Calculated properties

Mo9Pt2Ag (P2/m, no. 10), neutral Pt-on-Mo antisite (site 1 of 4), 24-atom cell by DFT-r2SCAN => density of states within about 0.4 eV of the Fermi level 0.731 states/eV per atom
Sr3Pt4Zn4 (I-42m, no. 121), neutral interstitial C atom, 33-atom cell by r2SCAN+SOC => density of states within about 0.4 eV of the Fermi level 0.362 states/eV per atom
TiMo3S6Se2 (Pm, no. 6), neutral Mo vacancy defect (site 3 of 3), 24-atom cell by rVV10 (remark: doubtful: the cell, or its vacuum, may be too small for this result) => density of states within about 0.4 eV of the Fermi level 0.535 states/eV per atom
BaRuIn3 (R-3m, no. 166), Ir-for-Ru substitution, 1 in 7 by DFT-HSE06 => density of states within about 0.4 eV of the Fermi level 0.462 states/eV per atom
Mn2IrPtSn2 (P-4m2) by DFT-HSE06 => density of states within about 0.4 eV of the Fermi level 0.479 states/eV per atom, spin polarisation near the Fermi level -17.61 %, shear modulus (Hill average) 29.44 GPa, Young's modulus (Hill average) 81.39 GPa, largest spin moment on one atom 4.408 μB, Poisson's ratio (Hill average) 0.382 [experiment: MnPt0.5Ir0.5Sn (alloy, cubic half-Heusler, F-43m): ordered moment 3.17 μB (for Mn, 2 K, powder neutron diffraction)]
uranium oxytelluride (P4/nmm, no. 129), S-for-O substitution, 1 in 8 by rVV10+U => density of states within about 0.4 eV of the Fermi level 0.152 states/eV per atom, spin polarisation near the Fermi level 32.64 %, net spin moment of the cell 16.18 μB, largest spin moment on one atom 1.698 μB
SrZrCu10 (Pmmm), neutral Cu vacancy (site 2 of 5), 24-atom cell by r2SCAN+rVV10 => density of states within about 0.4 eV of the Fermi level 0.520 states/eV per atom
Ba2CuAuO4 (P4/mmm, no. 123), neutral Cu vacancy defect, 32-atom cell by BLYP => density of states within about 0.4 eV of the Fermi level 0.833 states/eV per atom, largest spin moment on one atom 0.009 μB
ordered Hf0.5Ti1.5Al (P-3m1, no. 164), Zr-for-Ti substitution (14-fold site), 5.56% Zr by r2SCAN+SOC => density of states within about 0.4 eV of the Fermi level 0.917 states/eV per atom
TaNb2Mo2W (C2/m, no. 12) by WC => density of states within about 0.4 eV of the Fermi level 0.720 states/eV per atom
Ca2Hf3ZrIr4 (C222, no. 21) by DFT (LDA) => density of states within about 0.4 eV of the Fermi level 0.596 states/eV per atom, energy of mixing from CaHf2Ir2 and CaZr2Ir2 in the I4/mmm structure 0.800 meV/atom
Ba4BiSe2 (I41/amd, no. 141), La-for-Ba substitution, 1 in 16 by WC => density of states within about 0.4 eV of the Fermi level 0.666 states/eV per atom
NbCo4Al (F-43m, no. 216), Zn-for-Al substitution, 1 in 4 by MS0 => density of states within about 0.4 eV of the Fermi level 0.515 states/eV per atom, spin polarisation near the Fermi level 15.02 %, net spin moment of the cell 15.18 μB, largest spin moment on one atom 1.057 μB
Ir3Zn2 (R-3m), Ga substituting for Zn, 1 in 14 by DFT (LDA) => density of states within about 0.4 eV of the Fermi level 0.689 states/eV per atom
Co5NiS8 (F-43m) by r2SCAN+rVV10 => density of states within about 0.4 eV of the Fermi level 0.586 states/eV per atom
Pd5Al2 (P-1) by DFT-HSE06 => density of states within about 0.4 eV of the Fermi level 0.289 states/eV per atom